Simulation summary

Calculations on AlPd2 in Pnma, No. 62 with RPBE yield a volume per atom of 15.1 A^3/atom.
With LAK, we obtain for orthorhombic lanthanum scandium oxide in Pnma, No. 62 a volume per atom of 13.7 A^3/atom. As measured, it has a volume of 13.31 Å³/atom (diffraction).
Calculations on wurtzite zinc(II) sulfide with HSEsol yield a volume per atom of 19.3 A^3/atom. As measured, ZnS (P63mc) has a volume of 19.81 Å³/atom (diffraction).
Calculations on Pb2NbO2(SeO3)2Cl in P21 with LDA yield a volume per atom of 15.5 A^3/atom. Experimentally, Pb2NbO2(SeO3)2Cl (P21) has a volume of 16.40 Å³/atom (293 K, diffraction).
With r2SCAN0, we obtain for Th3N4 (trithorium tetranitride) in R-3m, No. 166 a volume per atom of 16.9 A^3/atom. Measurements on it find a volume of 16.94 Å³/atom (diffraction).
With HSE, we obtain for gamma-caesium lead iodide a volume per atom of 49.7 A^3/atom. When it is measured, the volume is 47.46 Å³/atom (295 K, diffraction).
Calculations on InBr (indium monobromide) in Cmcm, No. 63 with B3LYP (remark: it relaxed far from the starting structure) yield a volume per atom of 63.5 A^3/atom. As measured, it has a volume of 32.67 Å³/atom (diffraction).
Calculations on rock-salt barium monoselenide in Fm-3m, No. 225 with BLYP yield a volume per atom of 38.9 A^3/atom. When BaSe (Fm-3m) is measured, the volume is 35.94 Å³/atom (diffraction).